{"formula": "trigonal KSnSiH", "sg": "P3m1", "xc": "r2SCAN meta-GGA", "ΔH_f [eV/atom]": -0.18}
{"formula": "monoclinic Li5CdO3", "sg": "P2/c", "xc": "a calculation of effective masses (r²SCAN on HSE06's structure, without spin-orbit coupling)", "average effective mass of the heavier carrier (r2SCAN) [m_0]": 1.14}
{"formula": "cubic TlOH", "sg": "P213", "xc": "r²SCAN+rVV10", "cell volume per atom [Å^3/atom]": 15.8}
{"formula": "hexagonal Tl2GeI4", "sg": "P-62m", "xc": "r²SCAN+rVV10", "ΔH_f [eV/atom]": -0.54}
{"formula": "orthorhombic NbO2Br", "sg": "Pnma", "xc": "HSE06 hybrid DFT", "calculated bandgap [eV]": 2.72}
{"formula": "rhombohedral LaCd2SbO6", "sg": "R3", "xc": "r2SCAN meta-GGA", "calculated bandgap [eV]": 2.29}
{"formula": "Li3NbO4", "sg": "Fmm2", "xc": "HSE06 hybrid DFT", "calculated bandgap [eV]": 2.99}
{"formula": "monoclinic TlSbSe2", "sg": "P21/m", "xc": "r²SCAN+rVV10", "net spin moment [μ_B/atom]": 0.00}
{"formula": "orthorhombic ordered BiSI0.5Br0.5", "sg": "Pmm2", "xc": "a calculation of effective masses (r²SCAN on HSE06+D3's structure, without spin-orbit coupling)", "hole effective mass in the lightest direction [m_0]": 0.49, "effective hole mass m_h* along the direction of largest mass [m_0]": 1.07, "energy separation to the next band at the valence band maximum [eV]": 0.35, "minimum energy separation to the next conduction band for states near the CBM [eV]": 0.00, "minimum splitting between the top two valence bands near the VBM [eV]": 0.11}
{"formula": "tetragonal Rb2CdSnTe4", "sg": "I-42m", "xc": "HSE06 hybrid DFT", "calculated smallest direct gap [eV]": 1.83}
{"formula": "chalcopyrite CuGaTe2", "xc": "r²SCAN+rVV10", "ΔH_f [eV/atom]": -0.32, "lab value": "formation enthalpy = -168.2 kJ/mol, or -0.4358 eV/atom"}
{"formula": "AgIn2Se3I", "sg": "P1", "xc": "r²SCAN+rVV10", "net spin moment [μ_B/atom]": 0.00}
{"formula": "Mg5InGa", "sg": "P4/mmm", "xc": "DFT (PBEsol)", "cell volume per atom [Å^3/atom]": 21.9}
{"formula": "tetragonal NaMgBN2", "sg": "I-4m2", "xc": "r2SCAN meta-GGA", "static dielectric constant ε_0": 12.4}
{"formula": "Hg4Nb3S6", "sg": "P-62m", "xc": "r²SCAN+rVV10", "solar absorptivity of a planar surface [%]": 52, "−ε′/ε″ (633 nm)": 0.00, "R(633 nm) [%]": 39, "visible light transmittance of a film 10 nm thick [%]": 53, "reflectance difference between polarizations at 633 nm [points]": 27, "intermediate-to-maximum principal plasma frequency ratio": 1}
{"formula": "hexagonal Mg5Hg3Sb", "sg": "P63/mcm", "xc": "r2SCAN meta-GGA", "net spin moment [μ_B/atom]": 0.00}
{"formula": "trigonal LiCo2Se4", "sg": "P-3m1", "xc": "PBEsol with the coupling to phonons", "Sommerfeld constant γ [mJ/(mol K²)]": 6.51}
{"formula": "tetragonal BaMn2P2", "sg": "I4/mmm", "xc": "HSE06 hybrid DFT", "calculated bandgap [eV]": 0.98}
{"formula": "ZrTiSb", "sg": "P4/nmm", "xc": "r²SCAN+rVV10", "ΔH_f [eV/atom]": -0.75}
{"formula": "TcSn2", "sg": "I4/m", "xc": "r2SCAN meta-GGA", "net spin moment [μ_B/atom]": 0.00}
{"formula": "cinnabar HgTe", "sg": "P3121", "case": "temperature: 300, carriers: electrons, doping: 19", "xc": "derived from HSE06 and from r²SCAN's bands with HSE06's correction to the gap (with spin-orbit coupling)", "calculated SOC-corrected band gap [eV]": 0.91, "lab value": "HgTe (phase not stated): band gap = 0.0 eV (zero-gap material)"}
{"formula": "monoclinic HgIn2Se4", "sg": "C2/m", "xc": "HSE06+D3", "calculated smallest direct gap [eV]": 1.00, "ρ [g/cm³]": 6.53, "lab value": "HgIn2Se4 (I-4): band gap = 1.45 eV; HgIn2Se4 (defect chalcopyrite, I-4): density = 6.3 g/cm³"}
{"formula": "tetragonal Y3Ni4B4C3", "sg": "I4/mmm", "xc": "r²SCAN+rVV10", "cell volume per atom [Å^3/atom]": 11.4, "lab value": "volume = 11.59 Å³/atom (diffraction)"}
{"formula": "HfOsSi", "sg": "Pnma", "xc": "r2SCAN meta-GGA", "cell volume per atom [Å^3/atom]": 15.8}